First-principles data

DFT (PBE) run on InSbNi2O6 in R3 finished: magnetic moment = 0.01 μB/atom
LDA (VWN) run on chromium(III) oxychloride, isolated sheet finished: calculated Eg = 0.47 eV
HSE06@PBE run on SnGeSb4Te8 in Cm (remark: doubtful: the k-points may have missed a band edge, or a crossing of bands) finished: calculated Eg = 0.15 eV
DFT (PBEsol) run on Sn7Si5 in P3m1, -1.2% [11-20] uniaxial strain (remark: doubtful: the k-mesh, or the interpolation on it, may be too coarse) finished: density of electronic states g(E) within roughly 0.4 eV on either side of the Fermi level = 0.203 states/eV per atom
DFT (PBE) run on α-tungsten trioxide in P4/nmm finished: elastic tensor component C33 = 165.0 GPa, elastic tensor component C44 = 56.73 GPa
mBJ run on PbMg2SeTe2 in Imm2 (remark: doubtful) finished: hole eff. mass (directional harmonic avg.) = 1.270 m_e
DFT (PBE) run on HgNb2 in P63/mmc finished: density of electronic states g(E) within roughly 0.2 eV on either side of the Fermi level = 0.597 states/eV per atom
r2SCAN meta-GGA run on Co3NiGeSi3 in Pm finished: density = 6.835 g/cc, mean nearest-neighbor separation = 2.271 Å, a = 5.185 Å, lattice constant b = 3.111 Å, cell length c = 5.910 Å, lattice parameter β (conventional cell) = 90.15 °
PET-OMat-S (machine-learned potential) run on HgAs2O6 in P-31m, (0001)-plane biaxial strain: +0.75% (remark: without LO-TO splitting) finished: ω_max(Γ) = 685 cm⁻¹
rev-vdW-DF2 run on TiSnTe4 in P2/m finished: density = 6.277 g/cc, mean nearest-neighbor separation = 2.809 Å, a = 6.299 Å, lattice constant b = 3.876 Å, cell length c = 7.346 Å, lattice parameter β (conventional cell) = 93.08 °
PET-MAD-S 1.6 (machine-learned potential) run on silicon-II finished: V/N = 15.2 A^3/atom [experimental value: Si (Fd-3m): volume = 20.02 Å³/atom (300 K, diffraction)]
DFT (PBEsol) run on cubic PbHfO3 in Pm-3m finished: me* = 0.26 m_e
PBE0 run on AlN in F-43m finished: calculated direct gap Eg,dir = 6.458 eV [experimental value: AlN (F-43m): smallest direct gap = 5.93 eV (film, spectroscopic ellipsometry)]
PBE+D3(BJ) run on H4AlNF4 in I4/mcm finished: formation energy per atom = -2.00 eV atom⁻¹
rSCAN run on Hf2CrN3 in P-3m1 finished: magnetic moment = 0.37 μB/atom
DFT (PBE) run on NiMn2SnO6 in R3, +3% biaxial strain in the (0001) plane finished: max. atomic spin moment ms = 4.061 μ_B, energy relative to the unstrained structure = 16.17 meV/atom, mean in-plane stress σ∥ (positive = tensile) = 8.205 GPa
DFT (PBEsol) run on Ta2CrC2 in R-3m finished: formation energy per atom = -0.33 eV atom⁻¹
GW (G₀W₀@LDA) run on lonsdaleite (carbon), (10-10)-plane biaxial strain: -3% finished: calculated Eg = 4.51 eV [experimental value: unstrained C (diamond, Fd-3m): band gap = 5.4 eV (300 K)]
DFT (PBEsol) run on Ag7Cd in Cmmm, -1% biaxial strain in the (010) plane finished: density of electronic states g(E) within roughly 0.2 eV on either side of the Fermi level = 0.272 states/eV per atom, mean in-plane stress σ∥ (positive = tensile) = -1.303 GPa
PET-OMat-S (machine-learned potential) run on Hg5S2Se2Te in I-4m2 finished: Hill-averaged shear modulus GH = 14.03 GPa, E_VRH = 37.86 GPa, elastic tensor component C11 = 66.58 GPa, elastic tensor component C12 = 22.68 GPa, elastic tensor component C13 = 37.15 GPa, elastic tensor component C33 = 50.43 GPa
r2SCAN meta-GGA run on Hf2N2O in C2/m finished: ΔE relative to C2/c = 4.84 meV/atom
PBE+D3(BJ) run on TaPtSe4 in P2/m, at p = 1 GPa finished: density of electronic states g(E) within roughly 0.2 eV on either side of the Fermi level = 0.570 states/eV per atom
r2SCAN meta-GGA run on ZrW3TiC5 in R3m finished: density of electronic states g(E) within roughly 0.2 eV on either side of the Fermi level = 0.416 states/eV per atom
DFT (PBEsol) run on Cs2Ag2TiSe4 in P4_2/mcm, same cell size and shape as Cs2Ag2TiS4 (remark: without LO-TO splitting) finished: ω_max(Γ) = 344 cm⁻¹